Measurements on SrO2 (I4/mmm) find a volume of 13.76 Å³/atom (diffraction). When SrO2 (strontium peroxide) (space group I4/mmm) is calculated with vdW-DF-cx, the volume is 13.8 Å³/atom.